{"compound": "triclinic La4Cu6MnS10", "space_group": "P-1, #2", "method": "revTPSS", "average volume per atom [Å^3/atom]": 18.9, "lab value": "volume 19.36 Å³/atom (diffraction)"}